Computed values

C2H8IN in C2/m by vdW-DF → volume 12 Å³/atom
Bi4Te2S in R-3m by r²SCAN+D3(BJ)-ATM → volume 33 Å³/atom
orthorhombic Ti5W3CN3 in Imm2, at a pressure of 8 GPa by PBEsol → volume 12 Å³/atom
La6BiSbO6 in Cm by PBEsol → volume 22 Å³/atom
triclinic HfTiV2Se2Te6 in P1 by r²SCAN+D3(BJ) → volume 26 Å³/atom
rhombohedral sodium indium selenide (NaInSe2) in R-3m by SevenNet-l3i5 (machine-learned potential) → volume 25 Å³/atom; vs expt.: volume = 23.79 Å³/atom (diffraction)
cubic AuGeSb in F-43m, uniaxial strain ∥ [110]: +3% by PBEsol → volume 23 Å³/atom
tetragonal W (tungsten) in I4/mmm by HSE06 → volume 16 Å³/atom; vs expt.: W (Im-3m): volume = 15.85 Å³/atom (298 K, diffraction)
tetragonal TaW6Ti intermetallic in P4/mmm by PET-OMat-S (machine-learned potential) → volume 16 Å³/atom
monoclinic AgInSe2 (silver indium selenide) in Pm, Pm atomic arrangement with 67% mixed pairs by PBEsol → volume 27 Å³/atom; vs expt.: AgInSe2 (I-42d): volume = 27.00 Å³/atom (diffraction)
rhombohedral CsBr3 (cesium tribromide) in R-3m by MS2 → volume 60 Å³/atom
triclinic zinc mercury telluride (Zn2HgTe3) in P1, uniaxial strain ∥ [001]: +1.2% by SevenNet-l3i5+D3(BJ) (machine-learned potential) → volume 27 Å³/atom
monoclinic cesium telluride (Cs2Te5) in C2/m by PET-OMAD-S (machine-learned potential) → volume 40 Å³/atom
tetragonal manganese copper germanide (Mn2CuGe) in P4/mmm, parallel (FM) spin order by r²SCAN (remark: doubtful) → volume 13 Å³/atom
CaOF in C2/m, +1.2% biaxial strain in the (001) plane by SevenNet-0 (machine-learned potential) → volume 14 Å³/atom
triclinic C6H16Cu2N2O12 in P-1, at a pressure of 1.5 GPa by r²SCAN+D3(BJ) → volume 8 Å³/atom; vs expt.: C6H16Cu2N2O12 (P-1) at ambient pressure: volume = 9.22 Å³/atom (293 K, diffraction)
tetragonal CaGeTe2 in P4/mmm by vdW-DF-cx → volume 29 Å³/atom
orthorhombic hafnium nickel phosphide (Hf3NiP) in Cmcm by PET-OMAD-S (machine-learned potential) → volume 18 Å³/atom
GaAlSe3 in Cmc21 by r²SCAN+D3(BJ) → volume 23 Å³/atom
trigonal niobium molybdenum aluminum boride (Nb3MoAl2B2) in P3m1 by HISS → volume 15 Å³/atom
TeBr in C2/m by r²SCAN+D3(BJ) → volume 33 Å³/atom
monoclinic TaTi2W3Al2 intermetallic in C2 by PBEsol → volume 16 Å³/atom
NiPt3 in P4/mmm by OFR2 (remark: not the ground state) → volume 14 Å³/atom
trigonal MgTiF6 (magnesium hexafluorotitanate) in P-31c, uniaxial strain ∥ [0001]: +3% by PET-MAD-S 1.6 (machine-learned potential) → volume 12 Å³/atom